Simulation summary

At the HSE06 hybrid DFT level, tetragonal GeLu2MoO8 (space group #82) shows a computed band gap of 4.0 eV.

According to TASK, LiYAuIn (space group F-43m) has a direction-averaged hole mass mh (harmonic mean) of 0.241 mₑ.

According to DFT (PBEsol), orthorhombic N3Sc2Zr (space group #71) (under uniaxial strain of -1% in the [010] direction) has a frequency of the lowest Γ-point optical mode (negative values denote imaginary frequencies) of 218.8 cm⁻¹.

According to HSE06 hybrid DFT, orthorhombic CuIrRuW (space group #47) has a cell volume per atom of 14 Å^3/atom.

According to SevenNet-0 (machine-learned potential), CsInTe (space group P3m1) has an elastic modulus C44 of 5.27 GPa, a highest Γ-point phonon frequency of the simulation cell of 109.0 cm⁻¹, a Poisson's ratio νH in the Hill approximation of 0.307, an aggregate compressional wave velocity VP of 1.775 km/s, a polycrystalline transverse sound velocity of 0.936 km/s and a Debye temperature from elastic wave velocities of 85.80 K.

According to r2SCAN meta-GGA, tetragonal AlCrMn (space group #129) has a frequency of the lowest Γ-point optical mode (negative values denote imaginary frequencies) of 167.2 cm⁻¹.

At the PET-OMat-S (machine-learned potential) level, AgInSiSe4 (space group I-4) shows a compression modulus of 27 GPa.

At the DFT (PBEsol) level, ScMnRhPt (space group F-43m) shows a max. atomic spin moment ms of 3.920 μB.

At the evGW0@r2SCAN level, trigonal HfS4Sn (space group #156) (ε_biax = -1.5% in the (0001) plane) shows a computed band gap of 2.2 eV.

According to r2SCAN meta-GGA, orthorhombic Hf2NTa (space group #65) has a cell volume per atom of 16 Å^3/atom.

At the MACE-MPA-0 (machine-learned potential) level, Ge6S2Se3Te (space group P2/m) shows a cell volume per atom of 23 Å^3/atom.

At the r2SCAN meta-GGA level, tetragonal CuLuY2 (space group #123) shows a N(E) within ~0.2 eV of EF of 1.478 states/eV per atom, an average Fermi velocity of 2.453 10⁵ m/s, an intraband plasma frequency ωp (isotropic average) of 3.466 eV, an intraband plasma frequency ωp (E ∥ ab) of 3.944 eV, a c-axis Drude plasma frequency of 2.217 eV and an orientationally averaged ρλ figure of merit of 12.99 10⁻¹⁶ Ω m².

According to SevenNet-0 (machine-learned potential), Zr3Hf2AlC2 (space group P3m1) has a Hill-averaged shear modulus GH of 41.72 GPa, a Young's modulus (Voigt–Reuss–Hill average) of 112.0 GPa, an elastic modulus C11 of 191.3 GPa, an elastic modulus C12 of 87.84 GPa, an elastic modulus C13 of 88.43 GPa and an elastic modulus C33 of 162.2 GPa.

According to DFT (PBEsol), monoclinic AlIn4P2Sb3 (space group #8) (ε_biax = +1% in the (001) plane) has a cell volume per atom of 30 Å^3/atom.

At the LAK level, tetragonal GaMnSn (space group #107) (ε_biax = +0.5% in the (001) plane) shows a N(E) within ~0.4 eV of EF of 0.475 states/eV per atom and a max. atomic spin moment ms of 3.868 μB.

At the r2SCAN meta-GGA level, Pd2Cd5Au (space group Cmmm) shows a frequency of the lowest Γ-point optical mode (negative values denote imaginary frequencies) of 29.44 cm⁻¹.

At the DFT (PBEsol) level, ScAu2Zn (space group P4/mmm) shows a compression modulus of 124 GPa.

According to MACE-MPA-0 (machine-learned potential), cubic BaMg3O4 (space group #221) has a heat of formation of -2.1 eV atom⁻¹.

According to DFT (PBEsol), rhombohedral Ga2MgPt2Zn2 (space group #166) has a heat of formation of -0.5 eV atom⁻¹.

At the DFT (PBEsol) level, Cu2ScAlSe4 (space group I-42m) shows a heat of formation of -0.8 eV atom⁻¹.

At the PET-OMat-S (machine-learned potential) level, orthorhombic Cs2Li3NaRb2S4 (space group #42) shows a heat of formation of -1.1 eV atom⁻¹.

At the SevenNet-0 (machine-learned potential) level, ilmenite-type CaO3Pb (space group #148) shows an elastic modulus C44 of 39.54 GPa, a Poisson's ratio νH in the Hill approximation of 0.319, an aggregate compressional wave velocity VP of 4.808 km/s, a polycrystalline transverse sound velocity of 2.478 km/s and a Debye temperature from elastic wave velocities of 334.6 K.

According to DFT (PBEsol), Mg2NCl (space group P63/mmc) has a cell volume per atom of 14 Å^3/atom.

At the HSE06 hybrid DFT level, KCoO2 (space group P4/nmm) (+1% biaxial strain in the (001) plane) (remark: not the ground state) shows a strain component in the direction normal to (001) of -0.836 %.

At the HSE06@PBE level, Cs2NaAlF6 (space group Fm-3m) shows a computed band gap of 9.2 eV.

At the r2SCAN meta-GGA level, hexagonal GeNi2 (space group #194) shows a N(E) within ~0.2 eV of EF of 0.584 states/eV per atom.

According to DFT (PBEsol), rhombohedral C4TaTi7 (space group #160) has a cell volume per atom of 13 Å^3/atom.

At the PBEsol+SOC level, trigonal Mo2Pt2Se7Te (space group #156) shows a N(E) within ~0.4 eV of EF of 0.535 states/eV per atom.

At the r2SCAN meta-GGA level, Pb3Ta2O8 (space group R-3m) shows a direction-averaged hole mass mh (harmonic mean) of 0.976 mₑ.

At the r2SCAN meta-GGA level, L12 CoNi3 (space group #221) (ε_biax = +2.4% in the (001) plane) shows a longest center-to-vertex distance in the Co coordination polyhedron of 2.526 Å.

According to DFT-LDA, ZnY4Se7 (space group Cm) has a heat of formation of -1.7 eV atom⁻¹.

When SrO2 (I4/mmm) is measured, the highest zone-centre phonon is 865 cm⁻¹ (powder, Raman). At the r2SCAN+D3(BJ) level, SrO2 (space group Cmcm) (remark: without LO-TO splitting) shows a highest phonon wavenumber at q = 0 (without LO–TO splitting) of 889 cm⁻¹.